Simulation summary

- Ba2YGaTe5 in Cmc21: LAK volume 38.3 A^3/atom [measured: volume 34.73 Å³/atom (153 K, diffraction)]
- B33 ZrNi in Cmcm, no. 63: r2SCAN0 volume 16.3 A^3/atom [measured: volume 16.65 Å³/atom (diffraction)]